Calculations on S4SnTi(110) surface in Imma (5.1 Å slab) with DFT (PBE) yield an electron affinity of 5.17 eV.
Calculations on ordered Hf0.5Ti0.5O2(010) surface in Pc (5.3 Å slab) with optB88-vdW yield an electron affinity of 4.48 eV.
With DFT (r2SCAN), we obtain for thortveitite-type magnesium pyroarsenate(110) surface (10.3 Å slab) (remark: doubtful: the cells may differ in a second way, such as a distortion that only some of them made, so their differences needn't come from the stated change) an electron affinity of 4.26 eV.
Calculations on the (11-20) surface of Ge5Si in P3m1 (6.1 Å film, hydrogen-capped) with HSE06@PBE yield an electron affinity of 3.15 eV.
With AM05, we obtain for indium nitride(110) surface in F-43m (8.9 Å slab) an electron affinity of 4.60 eV. As measured, InN (P63mc) has an electron affinity of 5.8 eV.
Calculations on ordered Ga0.5Al0.5P(11-20) surface in P3m1 (11.5 Å slab) with revPBE yield an electron affinity of 3.94 eV.
Calculations on lithium manganese phosphate(100) surface in I-4 (4.8 Å slab) with DFT (PBEsol) yield an electron affinity of 2.35 eV.
Calculations on a free-standing 2D crystal of ordered WS1.5Te0.5 in Pmc21 (1-layer-thick film) with LDA+SOC (remark: doubtful) yield an electron affinity of 3.68 eV.
With DFT-LDA, we obtain for the (11-20) surface of HfZr2S6 in P-3m1 (9.4 Å film) an electron affinity of 5.09 eV.
With DFT (PBE), we obtain for the (11-20) surface of BaHfN2 in R3m (3.6 Å film) an electron affinity of 2.13 eV.
Calculations on the (10-10) surface of MgZnO2 in R-3m (5.3 Å film) with DFT (PBEsol) yield an electron affinity of 3.88 eV.
With DFT-LDA, we obtain for a free-standing 2D crystal of trigonal antimony triiodide (1-layer-thick film) an electron affinity of 3.95 eV.
With DFT (PBE), we obtain for gallium nitride(10-10) surface (8.4 Å slab) an electron affinity of 4.16 eV. Experiment gives the (10-10) surface of GaN (P63mc) an electron affinity of 4.06 eV ((10-10) face, scanning tunnelling spectroscopy in vacuum).
Calculations on Hg4SeTe4Zn(11-20) surface in R3m (4.5 Å slab) with DFT (PBEsol) yield an electron affinity of 3.75 eV.
Calculations on a (0001) slab of yttria (roughly 10 Å in thickness, outermost Y sites occupied by Ga) with HSE06@PBE yield an electron affinity of 2.12 eV.
Calculations on neutral Se(W) in a sheet of tungsten diselenide (36-atom supercell) with HSE03 yield an electron affinity of 4.51 eV.